{"formula": "SnNbZrS6", "sg": "P3m1", "xc": "r2SCAN+rVV10", "calculated density [g/cm^3]": 4.207, "average nearest-neighbor distance [Å]": 2.537, "lattice constant a [Å]": 3.575, "cell length c [Å]": 17.66, "⟨d⟩ from the Nb site to its 6 NNs [Å]": 2.517}
{"formula": "Hf3NbC2N2", "sg": "R3m", "xc": "PET-OMat-S (machine-learned potential)", "elastic stiffness constant C44 [GPa]": 177.0, "ν_VRH": 0.238, "polycrystalline P-wave velocity [km s⁻¹]": 6.200, "transverse wave speed cT in a polycrystalline solid [km s⁻¹]": 3.634, "Debye temperature from elastic constants [K]": 525.3}
{"formula": "Mg2PbHg4Te7", "sg": "R3m", "case": "on the lattice of Mg2CdHg4Te7", "xc": "HSE06", "calculated bandgap [eV]": 0.7}
{"formula": "WNbV10", "sg": "C2/m", "case": "Immm order", "xc": "r2SCAN+SOC", "calculated bandgap [eV]": 0.0}
{"formula": "Ni2PdTa", "sg": "P4/mmm", "xc": "MS1", "electronic DOS in a window of about ±0.2 eV centered on the Fermi energy [states/eV per atom]": 1.049, "mean Fermi velocity ⟨vF⟩ [10⁵ m/s]": 2.325}
{"formula": "InTa3Bi5", "sg": "P6/mmm", "case": "-3% biaxial strain in the (10-10) plane", "xc": "LDA", "electronic DOS in a window of about ±0.2 eV centered on the Fermi energy [states/eV per atom]": 0.525}
{"formula": "CaPS3", "sg": "R-3", "xc": "r2SCAN+D3(BJ)", "conduction-band effective mass [m_0]": 0.92}
{"formula": "Au5Cr3", "sg": "Cmmm", "xc": "PBEsol+DMFT", "remark": "not the ground state", "max. long-lived d moment (PM state) [Bohr magnetons]": 4.498, "instantaneous d-shell moment (maximum over sites) [Bohr magnetons]": 4.559}
{"formula": "Hg3S2Te", "sg": "Cm", "xc": "PBE0", "remark": "doubtful: it includes the strain energy of another functional's geometry", "relative energy vs. Imm2 ordering [meV/atom]": 0.003}
{"formula": "C8H18N2Te4", "sg": "C2/m", "case": "+0.75% biaxial strain in the (100) plane", "xc": "r2SCAN+D3(BJ)", "directionally averaged hole effective mass (harmonic mean) [m_0]": 1.124}
{"formula": "CoAu2Sr2O2Se2", "sg": "I4/mmm", "xc": "LDA", "electronic DOS in a window of about ±0.2 eV centered on the Fermi energy [states/eV per atom]": 0.472, "spin polarization ratio near the Fermi energy [%]": -82.36, "largest atomic spin magnetic moment [Bohr magnetons]": 1.969}
{"formula": "Pt9MnHf2", "sg": "P4/mmm", "xc": "AM05", "remark": "doubtful: it includes the strain energy of another functional's geometry", "formation energy [eV per atom]": -0.8}
{"formula": "CuAgPb2S2F2", "sg": "P-4m2", "xc": "TASK", "conduction-band effective mass [m_0]": 0.93}
{"formula": "BaMgF4", "sg": "Cmcm", "xc": "PET-MAD-S 1.6 (machine-learned potential)", "formation energy [eV per atom]": -4.0}
{"formula": "BTe", "sg": "Fmm2", "xc": "GLLB-SC", "remark": "doubtful", "directionally averaged hole effective mass (harmonic mean) [m_0]": 0.291}
{"formula": "RbSeO2F", "sg": "P21/m", "xc": "PBEsol", "formation energy [eV per atom]": -1.6}
{"formula": "Pt2W3Ta", "sg": "Cmmm", "xc": "r2SCAN+rVV10", "volume [Å³/atom]": 16}
{"formula": "PdCa8", "sg": "Fm-3m", "xc": "PBEsol", "volume [Å³/atom]": 38}
{"formula": "FeCuBa2O3S", "sg": "P4/nmm", "case": "on the lattice of Sr2CuFeO3S", "xc": "PBEsol+DMFT", "max. long-lived d moment (PM state) [Bohr magnetons]": 4.596, "instantaneous d-shell moment (maximum over sites) [Bohr magnetons]": 4.633}
{"formula": "LaPd6Sb", "sg": "P4/mmm", "xc": "PBEsol", "wavenumber of the lowest-lying optical phonon at the Brillouin zone centre (negative if imaginary) [cm-1]": 73.78}
{"formula": "Hf4Cu3", "sg": "I4/mmm", "xc": "r2SCAN", "formation energy [eV per atom]": -0.2}
{"formula": "Y6LuGaO", "sg": "F-43m", "xc": "r2SCAN", "lattice constant a [Å]": 9.811, "calculated density [g/cm^3]": 5.586, "average nearest-neighbor distance [Å]": 2.637}
{"formula": "Al8Ni2PtIrCo4", "sg": "Fmm2", "xc": "r2SCAN", "formation energy [eV per atom]": -0.7}
{"formula": "NiAs-type NbS", "sg": "P63/mmc", "case": "started as NiAs type", "measured": "volume = 15.42 Å³/atom (diffraction)", "xc": "r2SCAN", "volume [Å³/atom]": 16}